Simulation summary

GGA-PBEsol predicts that NbMo7 (Cmmm) has an intrinsic resistivity at 300 K of 4.9 μΩ cm.
PBEsol+D3(BJ) predicts that Au₃RbSe₂ (P3̄m1, #164) (remark: doubtful: it relaxed to a cell whose proportions differ from the given one's by over 8%) has a V/N of 25.2 Å3/atom. Measurements on Au3RbSe2 (P-3m1) find a volume of 28.17 Å³/atom (diffraction).